Crystal & Space group & expt. & Method & Calculated band gap [eV] \\
\hline
barium manganese arsenide & I4/mmm & band gap = 0.86 eV (single crystal, infrared transmission) & HSE06+D3 & 0.90 \\